Compound	Symmetry	System	Functional	Remark	Result	observed
intermetallic TaNb2	I4/mmm	cell parameters taken from TaMo2	r²SCAN	-	incompressibility 259 GPa	-
L11 PtCu	R-3m	at 15 GPa	r²SCAN	doubtful	D(E) averaged from about 0.2 eV below to about 0.2 eV above EF 0.367 states/eV per atom	-
rutile F2Zn	P42/mnm	-	GGA-PBEsol	-	G_VRH 35.62 GPa; Hill Young's modulus EH 96.62 GPa; elastic stiffness coefficient c11 126.5 GPa; elastic stiffness coefficient c12 98.45 GPa; elastic stiffness coefficient c13 94.28 GPa; elastic stiffness coefficient c33 198.7 GPa	shear modulus = 39.4 GPa, C11 = 125.5 GPa, C12 = 91.8 GPa, C13 = 83 GPa, C33 = 192.2 GPa
MgZnO2	P-4m2	-1.6% biaxial strain in the (100) plane	PW91	-	mean atomic volume 12.1 A^3/atom	-
vacancy-ordered double perovskite Br6Cs2Sn	Fm-3m	-	r²SCAN	-	mean atomic volume 36.8 A^3/atom	-
B1 SeSr	-	-	GGA-PBEsol	-	formation energy from the elements -2.07 eV per atom	formation enthalpy = -385.8 kJ/mol, or -1.999 eV/atom (298 K)
CHf2N	P4/mmm	-	GGA-PBEsol	-	incompressibility 275 GPa	-
BaHgO2	R-3m	-	GGA-PBEsol	-	elastic stiffness coefficient c33 141.2 GPa; elastic stiffness coefficient c44 4.80 GPa; Poisson's ratio (Hill) 0.398; polycrystalline P-wave velocity 3.211 km s⁻¹; transverse elastic wave velocity in the polycrystal 1.323 km s⁻¹; elastic Debye temperature θD 156.0 K	-
lonsdaleite Si	-	-1.5% (10-10) biaxial strain	DFT-LDA	doubtful: the gap is so narrow that the bands may be crossed or inverted	calculated direct band gap 0.757 eV	unstrained Si (diamond, Fd-3m): smallest direct gap = 3.4 eV (approximate)
brucite (H2MgO2)	-	+3% (0001) biaxial strain	DFT-LDA	-	calculated direct band gap 4.409 eV	-
C2Hf2NTi	P-3m1	-	GGA-PBEsol	-	formation energy from the elements -1.35 eV per atom	-
rock-salt HfN	Fm-3m	at 5 GPa	r²SCAN	-	electron-phonon coupling strength λ 0.915; 300 K electron mean free path 4.710 nm	-
hafnium phosphide HfP2	P6/mmm	-	GGA-PBEsol	-	wavenumber of the lowest-lying optical phonon at the Brillouin zone centre (negative if imaginary) 108.2 1/cm	-
C15 LaRh2	Fd-3m	cell parameters taken from LaPt2	GGA-PBEsol	-	incompressibility 112 GPa	-
RuO2	P42/mnm	-	GGA-PBE	-	D(E) averaged from about 0.2 eV below to about 0.2 eV above EF 0.592 states/eV per atom	-
wurtzite AlN	-	-	HSE06@PBE	-	calculated band gap 5.54 eV	band gap = 6.2 eV (2H, 300 K)
hafnium vanadium niobium nitride HfV2NbN4	P-6m2	-	r²SCAN	-	mean atomic volume 9.8 A^3/atom	-
PS3Y4	Pm-3m	-	GGA-PBEsol	-	D(E) averaged from about 0.4 eV below to about 0.4 eV above EF 0.357 states/eV per atom; G_VRH 59.44 GPa; Hill Young's modulus EH 149.2 GPa; frequency of the highest optical mode at Γ in the computed cell 315.8 1/cm; Poisson's ratio (Hill) 0.255; polycrystalline P-wave velocity 6.114 km s⁻¹	-
C2HfSi	P-4m2	-1% (001) biaxial strain	r²SCAN	-	mean atomic volume 12.9 A^3/atom	-
ZrWN	P4/nmm	-	LAK	-	D(E) averaged from about 0.2 eV below to about 0.2 eV above EF 0.878 states/eV per atom	-
niobium tantalum carbide Nb2TaC3	P-3m1	cell parameters taken from Hf2TaC3	GGA-PBE	-	calculated band gap 0.00 eV	-
osbornite (NTi)	-	-	r²SCAN	-	D(E) averaged from about 0.4 eV below to about 0.4 eV above EF 0.416 states/eV per atom	-
TiCuAl2	P-6m2	-	GGA-PBE	-	D(E) averaged from about 0.2 eV below to about 0.2 eV above EF 0.449 states/eV per atom; Fermi-surface average of vF 3.958 10⁵ m/s	-
CN2Ta2W	P3m1	-	r²SCAN	-	formation energy from the elements -0.90 eV per atom	-
Ge2Si	I41/amd	+1% (001) biaxial strain	GGA-PBE	-	mean atomic volume 23.0 A^3/atom	-
BInPSb	R3m	+1.5% (0001) biaxial strain	GGA-PBEsol	-	G_VRH 44.84 GPa; Hill Young's modulus EH 110.7 GPa; elastic stiffness coefficient c11 129.2 GPa; elastic stiffness coefficient c12 33.82 GPa; elastic stiffness coefficient c13 32.58 GPa	-
Pt	Fm-3m	-2.4% uniaxial strain along [110], other dimensions held	GGA-PBE	-	D(E) averaged from about 0.2 eV below to about 0.2 eV above EF 1.699 states/eV per atom; Fermi-surface average of vF 4.505 10⁵ m/s; direction-averaged Drude plasma frequency 9.134 eV; product of resistivity and electron mean free path, averaged over directions 3.450 10⁻¹⁶ Ω m²	unstrained Pt (Fm-3m): plasma energy = 5.1 eV
2H-LiNbS2	P63/mmc	-	GW (G0W0 from PBE)	-	calculated direct band gap 2.049 eV	-
CdZn2S3	I-4m2	-	PET-OMAD-S (machine-learned potential)	without LO-TO splitting	highest-frequency Γ mode without LO–TO splitting 314 1/cm	-
zinc-blende InP	F-43m	-0.5% uniaxial strain along [111]	PET-MAD-S 1.6 (machine-learned potential)	-	κl,avg (300 K) 70.20 W/m-K; κL (⊥ c, 300 K) 70.41 W/m-K; c-axis lattice thermal conductivity at 300 K 69.78 W/m-K; isotopically pure lattice thermal conductivity κ_pure at 300 K, averaged over x, y and z 70.88 W/m-K	unstrained InP (F-43m): thermal conductivity = 66.9 W/(m K) (298 K); unstrained InP (cubic, F-43m): thermal conductivity = 70 W/(m K); unstrained InP (zincblende, F-43m): thermal conductivity = 70 W/(m K) (298 K)
rock-salt CdO	-	P = 6 GPa	GGA-PBEsol	-	G_VRH 54.14 GPa; Hill Young's modulus EH 147.2 GPa; elastic stiffness coefficient c11 269.5 GPa; elastic stiffness coefficient c12 127.6 GPa; elastic stiffness coefficient c44 45.14 GPa; Poisson's ratio (Hill) 0.360	-
InGaN2	R3m	-	PET-OMAD-S (machine-learned potential)	-	G_VRH 67.84 GPa; Hill Young's modulus EH 176.6 GPa; elastic stiffness coefficient c11 249.2 GPa; elastic stiffness coefficient c12 96.71 GPa; elastic stiffness coefficient c13 85.63 GPa; elastic stiffness coefficient c33 303.4 GPa	-